Computed values

orthorhombic AgCuS (Cmcm), +2.25% biaxial strain in the (100) plane, other dimensions held | PBEsol (remark: doubtful) | strain-induced change in total energy 4.219 meV per atom | avg. in-plane stress (+ = tension) 2.263 GPa
SiCN2H5BrCl2 (Pmm2), at 1 GPa | rev-vdW-DF2 | longest C–X distance (X = first-shell neighbor) 1.091 angstrom | relative volume variation -4.378 %
orthorhombic PtNiSi₂ (Pmc2₁) | PBE | longest Si–X distance (X = first-shell neighbor) 2.769 angstrom
orthorhombic ThMnSe₃ (Cmcm) | r2SCAN (remark: not the ground state) | density of states N(E) averaged over approximately E_F ± 0.2 eV 0.041 states/eV per atom | degree of spin polarisation around E_F 6.52 % | highest spin moment of any atom 4.256 Bohr magnetons
orthorhombic Ni₅AgF₁₂ (Cmmm) | PBE+U | highest spin moment of any atom 1.840 Bohr magnetons
tetragonal ordered W₀.₇₅Mo₀.₂₅O₃ (P4/mmm) | MS2 (remark: doubtful: it includes the strain energy of another functional's geometry) | formation energy from the elements -2.1 eV/atom
Mg2Zn2SSe3 (P3m1) | PBEsol | lowest Γ-point phonon frequency excluding acoustic modes (imaginary reported as negative) 39.81 cm-1 | ε_∞ (isotropic average) 5.706 | static refractive index n(0) averaged over directions 2.389
trigonal Cd₂Zn₂S₃Se (P3m1) | PBE (remark: without LO-TO splitting) | highest optical phonon frequency at Γ 311 cm-1
trigonal ordered In₀.₅Ga₀.₅P (P3m1) | LDA | mean atomic volume 22 Å³/atom
KSbSe2 (P2/c), -3% biaxial strain in the (100) plane | PET-MAD-S 1.6 (machine-learned potential) | mean atomic volume 32 Å³/atom; vs measured: unstrained KSbSe2 (P-1): volume = 30.48 Å³/atom (diffraction)
trigonal Cd₂Hg₂S₃Se (P3m1), +1% biaxial strain in the (10-10) plane | PBE | mean atomic volume 28 Å³/atom
orthorhombic MgHgSeTe (Pmm2) | PBE | mean atomic volume 32 Å³/atom
InGa2NAs2 (P3m1) | PET-OMAD-S (machine-learned potential) | K_0 72 GPa
rhombohedral CrCdTe₂ (R3m) | PET-OMat-S (machine-learned potential) (remark: without LO-TO splitting) | highest optical phonon frequency at Γ 193 cm-1
hexagonal La2O3 (P-3m1) | PBEsol | mean atomic volume 16 Å³/atom; vs measured: La2O3 (Ia-3): volume = 18.62 Å³/atom (diffraction)
orthorhombic CdGeCS (Pmm2) | r2SCAN | calculated energy band gap 0.2 eV
rhombohedral ordered Mg₀.₇₅Zn₀.₂₅O (R3̄m) | PET-OMAD-S (machine-learned potential) | K_0 173 GPa
orthorhombic CuAgCr₂Ti₂S₈ (Imm2) | r2SCAN | lattice parameter a 7.089 angstrom | cell length b 7.200 angstrom | lattice parameter c 10.07 angstrom | mass per unit volume 4.057 g/cm3 | average nearest-neighbor distance 2.358 angstrom | shortest center-to-vertex distance in the Ag coordination polyhedron 2.410 angstrom
FeTe, 2D form | PBEsol | lattice parameter a 3.566 angstrom
monoclinic ZrSnS₂Se₂ (P2/m), +3% biaxial strain in the (100) plane | PBE+D3(BJ) | longest Se–X distance (X = first-shell neighbor) 2.764 angstrom | out-of-plane strain normal to (100) -2.757 %
orthorhombic CoAuGeSi (Pmn2₁), -3.6% biaxial strain in the (010) plane | PBEsol | density of states N(E) averaged over approximately E_F ± 0.2 eV 0.382 states/eV per atom | strain-induced change in total energy 23.71 meV per atom | avg. in-plane stress (+ = tension) -7.240 GPa
Pd (Fm-3m) | optB86b-vdW | mean atomic volume 15 Å³/atom; vs measured: volume = 14.75 Å³/atom (diffraction)
trigonal CaGa₂Si₂O₈ (P3̄c1) | MACE-MPA-0 (machine-learned potential) | formation energy from the elements -2.7 eV/atom
monoclinic In₅AlP₆ (Pm), +2% biaxial strain in the (001) plane | PBE | hole effective mass (harmonic mean over directions) 0.155 m_e | strain-induced change in total energy 8.268 meV per atom | avg. in-plane stress (+ = tension) 2.544 GPa